Calculated properties

Formula	Space group	Case	expt.	Theory	Remark	Result
O2S3SeTiZr	-	2D sheet, in-plane ε_xx = ε_yy = +2%	-	DFT-PBEsol	doubtful	ionization potential 5.4 eV
Al6Au5Pd	C2/m	-	-	vdW-DF	-	density of states within about 0.4 eV of the Fermi level 0.283 states/eV per atom
ReV2WZr2	C2/m	applied [010]–[100] shear of +3%	-	PW91	-	density of states within about 0.2 eV of the Fermi level 0.803 states/eV per atom
TiVSi4	Amm2	-	-	DFT-PBEsol	-	density of states within about 0.2 eV of the Fermi level 0.505 states/eV per atom
CaMg2Sb2	P-3m1	biaxially strained by -1.5% in the (0001) plane	-	DFT-PBEsol	-	energy relative to the unstrained cell 3.980 meV/atom; mean in-plane stress, positive in tension -1.538 GPa
NbS3SeTi	P3m1	-	-	PBE+D3(BJ)	-	density 4.568 g/cm³; mean distance to the nearest neighbour 2.464 Å; lattice constant a 3.336 Å; lattice constant c 11.91 Å; mean distance from the Nb site to its 6 nearest neighbours 2.473 Å
TiVC2	R-3m	-	-	DFT-PBE	-	density of states within about 0.2 eV of the Fermi level 0.407 states/eV per atom; mean Fermi velocity 4.178 10⁵ m/s
aktashite (As4Cu6Hg3S12)	-	-	a = 13.73, c = 9.329 Å (diffraction), density = 5.5 g/cm³ (aktashite, experimental density)	DFT-PBE	-	lattice constant a 13.95 Å; lattice constant c 9.459 Å; density 5.210 g/cm³; mean distance to the nearest neighbour 2.344 Å; shortest distance from S to its first shell of neighbours 2.292 Å; longest distance from S to its first shell of neighbours 2.622 Å
WMo2	Fmmm	-2% biaxial strain in the (100) plane	-	CHGNet 0.3.0 (machine-learned potential)	-	energy relative to the unstrained cell 10.08 meV/atom; mean in-plane stress, positive in tension -5.055 GPa
AlC2Ta	P4/mmm	-	-	r2SCAN+rVV10	-	formation energy -0.2 eV/atom
ZnTe	F-43m	-	a = 6.104 Å (300 K), density = 5.7 g/cm³ (300 K)	DFT-PBEsol	-	lattice constant a 6.069 Å; density 5.735 g/cm³; mean distance to the nearest neighbour 2.628 Å
ordered Cd0.875Zn0.125Se	P3m1	applied [11-20]–[0001] shear of +3.6%	-	DFT (r2SCAN)	-	calculated band gap 1.1 eV
AlBN2	P-3m1	-	-	PBE+D3(BJ)	-	lattice constant a 2.868 Å; density 2.232 g/cm³; mean distance to the nearest neighbour 1.656 Å
CNNbZr	P4/mmm	-	-	PET-MAD-S 1.6 (machine-learned potential)	-	volume 12 Å³/atom
S2SnZn	Pm	-	-	r2SCAN+rVV10	-	volume 25 Å³/atom
CaSn2ZnSe4	P4mm	at 2 GPa	-	optB88-vdW	-	density of states within about 0.2 eV of the Fermi level 0.236 states/eV per atom
Co9NbTa2	P4/mmm	at 10 GPa	-	MACE-MPA-0 (machine-learned potential)	-	volume 12 Å³/atom
BaZrO3 (barium zirconium oxide)	Cmmm	using the PbZrO3 cell parameters	-	CHGNet 0.3.0 (machine-learned potential)	-	lowest optical phonon at the zone centre (negative if imaginary) 92.86 cm⁻¹
Mo3ReS4Se4	P-6m2	-	-	DFT (LDA)	-	magnetic moment 0.0 μB/atom
Mg6S7Zn	R-3m	uniaxial strain ∥ [0001]: +1%	-	DFT-PBEsol	-	volume 17 Å³/atom
Bi2K4Zn	C2221	-	-	DFT (r2SCAN)	-	formation energy -0.5 eV/atom
CoNi2Si6	P-3m1	uniaxial strain ∥ [0001]: +2.4%	-	DFT (LDA)	-	density of states within about 0.2 eV of the Fermi level 0.193 states/eV per atom
B2 RuSc	-	uniaxial strain ∥ [110]: -3%	-	DFT-PBE	without LO-TO splitting	highest zone-center phonon 220 cm-1
Nb3W4Mo	Cmm2	-	-	DFT-PBEsol	-	density of states within about 0.2 eV of the Fermi level 0.629 states/eV per atom